According to PBE+U, Na$_{2}$CrNiO$_{4}$ (space group Imma) has a lattice constant a of 6.067 Å, a lattice constant b of 6.306 Å and a lattice constant c of 8.742 Å.
According to HSE06@PBE, PbZn$_{3}$Se$_{2}$Te$_{2}$ (space group Cm) has a theoretical band gap of 1.5 eV.
According to MEAM (force field), Co$_{5}$Cu$_{3}$ (space group Fmm2) has a bulk modulus of 192 GPa.
At the rev-vdW-DF2 level, AlBN$_{2}$ (space group P$\bar{6}$2m) (at 4 GPa) shows a lattice constant a of 4.876 Å, a lattice constant c of 5.932 Å, a density of 2.683 g/cm³, a mean distance to the nearest neighbour of 1.550 Å, a shortest distance from Al to its first shell of neighbours of 1.740 Å and a longest distance from Al to its first shell of neighbours of 1.870 Å.
At the GGA-PBEsol level, KSnF$_{3}$ (space group Pm$\bar{3}$m) (remark: doubtful) shows a lowest optical phonon at the zone centre (negative if imaginary) of -191.9 cm⁻¹, a mean electronic relative permittivity of 3.963 and a long-wavelength refractive index (mean over directions) of 1.991.
According to GFN1-xTB (tight binding), TiSi5N8 (space group I-4) has a theoretical band gap of 1.3 eV.
According to MACE-MPA-0 (machine-learned potential), YLu$_{3}$Ni$_{4}$Sb$_{4}$ (space group P$\bar{4}$3m) (at 3 GPa) has a lowest optical phonon at the zone centre (negative if imaginary) of 82.73 cm⁻¹.
At the GFN1-xTB (tight binding) level, SnSi5C6 (space group P3m1) (-4.5% uniaxial strain along [0001]) shows a theoretical smallest direct gap of 2.771 eV.
According to PW91, SnSi7Ge8 (space group P-4m2) has an elastic constant C13 of 44.72 GPa, an elastic constant C33 of 121.6 GPa, an elastic constant C44 of 60.59 GPa, a Poisson's ratio (Hill average) of 0.208, a Vickers hardness (empirical estimate) of 7.687 GPa and a longitudinal speed of sound in a polycrystal of 5.843 km/s.
At the GGA-PBEsol level, L12 AuCu$_{3}$ (space group Pm$\bar{3}$m) (at 12 GPa) shows a volume of 12 Å³ per atom. As measured, AuCu3 (Pm-3m) at ambient pressure has a volume of 13.08 Å³/atom (diffraction).
At the DFT-LDA level, Ag$_{3}$Ni$_{3}$Sn$_{2}$ (space group P$\bar{4}$m2) shows a theoretical band gap of 0.0 eV.
According to PBE+D3(BJ), tetradymite-type Sb$_{2}$SeTe$_{2}$ (space group R$\bar{3}$m) (+1.6% biaxial strain in the (0001) plane) has a volume of 30 Å³ per atom. Experiment gives unstrained Sb2SeTe2 (R-3m) a volume of 30.32 Å³/atom (302 K, diffraction).